Calculated properties

formula, symmetry, system, lab value, method, remark, result
IrLi2AgH6, "P-3m1, No. 164", -, -, DSH, -, theoretical band gap 4.19 eV
SnPd2Pt, "P4/mmm, No. 123", -, -, PET-MAD-S 1.6 (machine-learned potential), -, volume 16.1 Å³ per atom
In3Ga4P4As3, R3m, -1.5% biaxial strain in the (0001) plane, -, HSE, -, lattice constant a 4.010 Å; density 4.954 g/cm³; mean distance to the nearest neighbour 2.438 Å
SrAl6Zn4, P-6m2, -, -, vdW-DF-C09, -, volume 18.0 Å³ per atom
GaRu3C, "Pm-3m, No. 221", -, -, SOGGA, -, Poisson's ratio (Hill average) 0.287; longitudinal speed of sound in a polycrystal 6.803 km/s; transverse speed of sound in a polycrystal 3.716 km/s; elastic Debye temperature 531.9 K
SnSrTeO6, "P312, No. 149", -, -, G0W0+BSE, -, binding energy of the lowest direct exciton 1.022 eV; refractive index at 589 nm with excitons 1.848
KAgGe2H6, Pm, -, -, vdW-DF3-opt2, doubtful: it relaxed to a cell whose proportions differ from the given one's by over 8%, hole mass (harmonic mean over directions) 0.626 m_e
K2TeI6, "R-3, No. 148", -, -, PET-MAD-S 1.6+D3(BJ) (machine-learned potential), -, bulk modulus 12 GPa
Co2Ir3W, "C2/m, No. 12", -, -, MACE-MPA-0 (machine-learned potential), -, lowest optical phonon at the zone centre (negative if imaginary) 73.04 cm⁻¹
K4RbCsCl6, "C2/m, No. 12", -, -, PET-OMat-S (machine-learned potential), -, volume 35.2 Å³ per atom
C12H8O2S, "C2/c, No. 15", -, -, B3PW91, -, theoretical smallest direct gap 4.246 eV
MoTiCN, "R3m, No. 160", fixed TiZrCN cell, -, HSE, -, density of states within about 0.2 eV of the Fermi level 0.327 states/eV per atom; mean Fermi velocity 5.973 10⁵ m/s
SnAl2ZnO6, "R3, No. 146", "R3 chemical order, 23% hetero-pairs", -, HSE, -, volume 9.9 Å³ per atom
Mo5Ta2, "C2/m, No. 12", -, -, MACE-MPA-0 (machine-learned potential), -, lowest optical phonon at the zone centre (negative if imaginary) 107.3 cm⁻¹
Hf2SSe3, "P3m1, No. 156", -2% equibiaxial strain in (0001), -, r²SCAN+D3(BJ), -, volume 23.6 Å³ per atom
SbNSe, "P21/c, No. 14", "(001) in-plane biaxial strain of +2%, no out-of-plane cell relaxation", -, r²SCAN+D3(BJ), doubtful, mean electron effective mass 0.72 electron masses
SnBi4S7, Cm, -, -, r²SCAN+rVV10, -, mean electron effective mass 0.28 electron masses
GaPtRuMn, "R3m, No. 160", -, -, GGA-PBEsol, -, theoretical band gap 0.00 eV
Al2PtRu, "Cmcm, No. 63", -, -, GGA-PBEsol, -, density of states within about 0.4 eV of the Fermi level 0.323 states/eV per atom; energy relative to the P4/mmm order with 67% unlike pairs 37.69 meV/atom
SnGe2SSe2, "Imm2, No. 44", -, -, r²SCAN, -, volume 24.2 Å³ per atom
PtCo3, Pm-3m, -0.8% biaxial strain in the (110) plane, -, GGA-PBEsol, -, net magnetic moment 1.38 μB per atom
Co5Zr4Mg, "P4/mmm, No. 123", -, -, SevenNet-0 (machine-learned potential), -, shear modulus (Hill average) 23.71 GPa; Young's modulus (Hill average) 67.14 GPa; elastic constant C11 155.5 GPa; elastic constant C12 118.3 GPa; elastic constant C13 120.9 GPa; elastic constant C33 164.5 GPa
Sc2CdGeO5, P3m1, -, -, HSE06+BSE, -, reflectance at 589 nm 20.16 %; refractive index at 589 nm 2.630
V2ZnO4, "I41/amd, No. 141", at 4 gigapascals, "V2ZnO4 (I41/amd) at ambient pressure: ordered moment = 0.65 μB (for V, 1.8 K, neutron powder diffraction)", HSE, -, largest spin moment on one atom 1.813 μB
LiRbCsSb, "P21/m, No. 11", -, -, PET-MAD-S 1.6+D3(BJ) (machine-learned potential), -, formation energy -0.60 eV per atom
Ta7Co, Im-3m, -, -, GGA-PBEsol, -, volume 16.7 Å³ per atom
Sc6AlSn, P4/mmm, -, -, r²SCAN, -, lattice constant a 4.467 Å; lattice constant c 8.940 Å; density 3.867 g/cm³; mean distance to the nearest neighbour 3.124 Å; shortest distance from Al to its first shell of neighbours 3.113 Å; longest distance from Al to its first shell of neighbours 3.159 Å
SnCdAg2Se3Te, "Cm, No. 8", -, -, MACE-MPA-0+D3(BJ) (machine-learned potential), -, bulk modulus 44 GPa
Li9NO3, "Pm-3m, No. 221", -, -, GGA-PBEsol, -, mean electron effective mass 0.46 electron masses
AuLa3N3, "P4/mmm, No. 123", uniaxial [100] strain of +2.25%, -, r²SCAN, -, "density of states within about 0.2 eV of the Fermi level 0.256 states/eV per atom; energy relative to the unstrained cell 4.432 meV/atom; uniaxial stress, positive in tension 3.445 GPa"
TaHfVO6, "P42nm, No. 102", -, -, SCAN+rVV10, -, largest spin moment on one atom 1.819 μB
AlCu6Ni, "P4/mmm, No. 123", -, -, HSE, -, volume 12.0 Å³ per atom